1. ZnInSbSe in R3m: r2SCAN+rVV10 formation energy -0.38 eV/atom
2. Rb2Ti6O13 in C2/m: r2SCAN formation energy -3.19 eV/atom
3. Nb5Ga3 in I4/mcm: r2SCAN formation energy -0.41 eV/atom; vs observed: formation enthalpy = -212 kJ/mol (powder, high-temperature direct synthesis calorimetry)
4. TaSb3O7 in C222_1: r2SCAN formation energy -1.80 eV/atom